{"formula": "silver subfluoride (Ag2F)", "sg": "P-3m1", "case": "(10-10) surface, 7.6 Å film", "xc": "DFT (PBEsol)", "surface energy [J/m2]": 0.74}
{"formula": "ZrSi2N4", "sg": "Pm", "xc": "PBE0", "calculated E_g [eV]": 4.04}
{"formula": "gallium(II) selenide", "sg": "P-6m2", "case": "free-standing 2D crystal, 4 layers thick", "expt.": "GaSe (P-6m2): ionisation energy 5.4 eV (ultraviolet photoemission in ultrahigh vacuum)", "xc": "optB86b-vdW", "ionisation energy [eV]": 5.34}
{"formula": "In2GaAlO6", "sg": "R3", "case": "neutral Ga on the Al site (GaAl), supercell size: 40 atoms", "xc": "DFT (PBE)", "average outward displacement of the defect's nearest neighbors [angstrom]": 0.057, "largest displacement magnitude among host-lattice atoms [angstrom]": 0.069}
{"formula": "PtSn4", "sg": "Ccce", "case": "(001) surface plane, 13.1 Å thick", "xc": "WC", "electronic density of states near the Fermi level (within about 0.2 eV) [states/eV per atom]": 0.488}
{"formula": "Ge2N2O", "sg": "Cmc2_1", "xc": "PBE+D3", "calculated E_g [eV]": 2.59}
{"formula": "InGaS2", "sg": "P3m1", "case": "free-standing 2D crystal, 1 layer thick", "xc": "HSE06 hybrid DFT", "calculated E_g [eV]": 2.99}
{"formula": "hcp yttrium", "case": "Zr on a lattice site (ZrY), 1 out of 36", "xc": "DFT (PBEsol)", "a [angstrom]": 3.584, "c-axis length [angstrom]": 5.554, "mean dopant–neighbour distance over the 12 closest atoms [angstrom]": 3.457, "ΔV/V (per-atom volumes) [%]": -0.995}